Computed values

K2CdZnF6 [Fm-3m] was studied in r2SCAN, where its volumetric mass density equals 4.11 g/cm^3, its energy relative to competing phases equals 10 meV/atom and its E_coh equals 3.71 eV/atom.
Within r2SCAN, rhombohedral Co6 Fe1 [R-3] is found to have a mean atomic volume of 10.9 Å^3/atom.
Within r2SCAN+rVV10, monoclinic Na1 Rb1 S3 Zr1 [C2/c] is found to have a mean atomic volume of 26.9 Å^3/atom.
Within r2SCAN, Tm5TaN6 [C2/m] is found to have a bulk modulus of 213 GPa.
The (100) surface of FeB2 [Pnma] (no spin) was studied in r2SCAN, where its surface energy per unit area equals 2.85 J m-2.
tetragonal ordered Ge0.5Si0.5S2 [I-4] was studied in HSE06, where its calculated E_g (direct) equals 3.81 eV and its calculated band-gap energy (incl. SOC) equals 3.57 eV.
Cu2ZnSiTe2Se2 [P1] was studied in r2SCAN+rVV10, where its E_f equals -0.33 eV/atom.
orthorhombic Cu1 O1 Ti3 [Cmcm] was studied in the RPA on formation and cohesion (on r2SCAN's orbitals) (remark: from hcp Ti), where its RPA formation energy equals -1.19 eV/atom.
Within r2SCAN, rutile GeO2 [P42/mnm] (no spin) is found to have a volumetric mass density of 6.17 g/cm^3. When GeO2 (rutile, P42/mnm) is measured, the density is 6.277 g/cm³.
monoclinic As3 P1 Sn2 Zn2 [C2] was studied in G0W0@r2SCAN (with r2SCAN's spin-orbit coupling added), where its calculated minimum direct band gap (G0W0+SOC) equals 0.81 eV and its calculated minimum direct gap minus fundamental gap from G0W0 with spin-orbit coupling equals 0.00 eV.
Within r2SCAN, the (121) surface of Fe4Pt [I4/m] is found to have a surface energy per unit area of 2.27 J m-2.
Within r2SCAN, monoclinic Cu1 S1 Sc1 Se1 [C2/m] is found to have a mean atomic volume of 19.6 Å^3/atom.
monoclinic sodium aluminum sulfate [C2/m] was studied in diffusion Monte Carlo on cohesion (with LDA's fixed nodes, against r2SCAN+rVV10), where its DMC correction to the cohesive energy equals -0.17 eV/atom.
hexagonal Rh3 Sn1 [P63/mmc] was studied in r2SCAN, where its bulk modulus equals 223 GPa.
Within r2SCAN, tetragonal La4 Mo2 O11 [P42/n] is found to have an E_f of -3.19 eV/atom.
Within r2SCAN, cubic Al1 Fe2 Re1 [Fm-3m] is found to have a volumetric mass density of 10.56 g/cm^3, an energy relative to competing phases of 124 meV/atom, an E_coh of 5.17 eV/atom and a Fermi-level density of states of 0.69 per eV per atom.
a rhombohedral Co3 Mn4(02-21) slab [R-3] was studied in r2SCAN, where its electron work function equals 4.03 eV.
Within r2SCAN, a tetragonal Co1 Hf2(310) slab [I4/mcm] is found to have an electron work function of 3.80 eV.
a tetragonal ordered Mg0.5Zn0.5S(001) slab [P-4m2] was studied in r2SCAN+rVV10, where its surface energy per unit area equals 0.85 J m-2.
orthorhombic lithium chromium titanate [Imma] was studied in HSE06, where its mean atomic volume equals 10.2 Å^3/atom.
NaNb6Se8 [I-42m] (double counting: fixed, bands: r2scan, kelvin: 600) was studied in r2SCAN+DMFT at 600 K with a fixed double counting, paramagnetic, where its paramagnetic DMFT band gap equals 0.0 eV and its long-time local moment from DMFT equals 0.84 μ_B.
Within r2SCAN+U, monoclinic Cr1 Cs1 O7 V2 [P2/c] is found to have a modulus of rigidity of 42 GPa and an elastic modulus (E) of 104 GPa.
Pr2Pd3P4 [P-4m2] was studied in r2SCAN, where its bulk modulus equals 122 GPa.
monoclinic Mo2 Ni3 O11 Te1 [C2/m] was studied in r2SCAN+U, where its mean atomic volume equals 12.1 Å^3/atom. Experiment gives it a volume of 12.08 Å³/atom (293 K, diffraction).
Within LAK, rhombohedral K4 P2 Zn1 [R-3m] is found to have a mean atomic volume of 34.1 Å^3/atom. When K4 P2 Zn1 (R-3m) is measured, the volume is 34.53 Å³/atom (diffraction).
ThCr2Si2-type SrCo2Si2 was studied in PBEsol, where its modulus of rigidity equals 69 GPa and its elastic modulus (E) equals 166 GPa.
LiTl2GaF6 [Fm-3m] was studied in HSE06, where its calculated E_g (direct) equals 5.36 eV and its calculated band-gap energy (incl. SOC) equals 5.16 eV.
V2MnNi [Fm-3m] was studied in r2SCAN, where its modulus of rigidity equals 42 GPa and its elastic modulus (E) equals 114 GPa.
a tetragonal Au3 Ga4 Sr1(112) slab [P4/mmm] was studied in r2SCAN, where its electron work function equals 4.01 eV.
orthorhombic silicon nitride imide [Cmc21] was studied in diffusion Monte Carlo on cohesion (with LDA's fixed nodes, against r2SCAN+rVV10), where its DMC correction to the cohesive energy equals 0.00 eV/atom.
Within HSE06+D3, monoclinic tin(II) monofluorophosphate [P21/c] is found to have a calculated E_g (direct) of 4.56 eV, a volumetric mass density of 4.05 g/cm^3 and an energy relative to competing phases of -26 meV/atom.
Within r2SCAN, the (111) surface of Bi6Zn2Ru8O27 [C2] is found to have a surface energy per unit area of 1.01 J m-2.